{"compound": "alpha-WSnO4", "system": "ε_biax = +1.5% in the (001) plane", "experimental value": "unstrained WSnO4 (Pnna): highest zone-centre phonon 778 cm⁻¹ (powder, micro-Raman spectroscopy)", "method": "GGA-PBEsol", "remark": "without LO-TO splitting", "highest Γ-point phonon frequency [cm-1]": 949}
{"compound": "CuInS2", "space_group": "P3m1", "experimental value": "CuInS2 (I-42d): highest zone-centre phonon 328 cm⁻¹ (infrared spectroscopy)", "method": "GGA-PBEsol", "remark": "without LO-TO splitting", "highest Γ-point phonon frequency [cm-1]": 329}
{"compound": "Ge7Si5C2", "space_group": "R3m", "method": "r²SCAN", "remark": "without LO-TO splitting", "highest Γ-point phonon frequency [cm-1]": 632}
{"compound": "MgPb2SnS4", "space_group": "C2/m", "method": "GGA-PBEsol", "remark": "without LO-TO splitting", "highest Γ-point phonon frequency [cm-1]": 244}
{"compound": "LiFeHf2O6", "space_group": "R3", "method": "GGA-PBEsol", "remark": "without LO-TO splitting", "highest Γ-point phonon frequency [cm-1]": 691}
{"compound": "VNi", "space_group": "Cmmm", "method": "LDA", "remark": "without LO-TO splitting", "highest Γ-point phonon frequency [cm-1]": 313}
{"compound": "TiV2N", "space_group": "P4/nmm", "method": "GGA-PBEsol", "remark": "without LO-TO splitting", "highest Γ-point phonon frequency [cm-1]": 638}
{"compound": "In2Au3As5", "space_group": "R3m", "method": "r²SCAN", "remark": "without LO-TO splitting", "highest Γ-point phonon frequency [cm-1]": 214}
{"compound": "HgSbAs", "space_group": "R3m", "method": "GGA-PBEsol", "remark": "without LO-TO splitting", "highest Γ-point phonon frequency [cm-1]": 201}
{"compound": "Sc3CuAl3Ge2", "space_group": "P-62m", "method": "GGA-PBEsol", "remark": "without LO-TO splitting", "highest Γ-point phonon frequency [cm-1]": 349}
{"compound": "LiPbSb", "space_group": "F-43m", "method": "HSE", "remark": "without LO-TO splitting", "highest Γ-point phonon frequency [cm-1]": 181}
{"compound": "TiCu2Ni2", "space_group": "I4/mmm", "method": "r²SCAN", "remark": "without LO-TO splitting", "highest Γ-point phonon frequency [cm-1]": 267}
{"compound": "TiCr2", "space_group": "Fd-3m", "system": "-0.5% uniaxial strain along [111]", "method": "PET-OMat-S (machine-learned potential)", "remark": "without LO-TO splitting", "highest Γ-point phonon frequency [cm-1]": 415}
{"compound": "InGa5As3Sb3", "space_group": "P3m1", "system": "+2.4% biaxial strain in the (0001) plane", "method": "N12", "remark": "without LO-TO splitting", "highest Γ-point phonon frequency [cm-1]": 253}
{"compound": "Ti3Cu", "space_group": "Immm", "method": "GGA-PBEsol", "remark": "without LO-TO splitting", "highest Γ-point phonon frequency [cm-1]": 291}
{"compound": "Cs2AgInCl6 double perovskite", "space_group": "Fm-3m", "experimental value": "highest zone-centre phonon 298 cm⁻¹ (powder, Raman spectroscopy)", "method": "HSE", "remark": "without LO-TO splitting", "highest Γ-point phonon frequency [cm-1]": 281}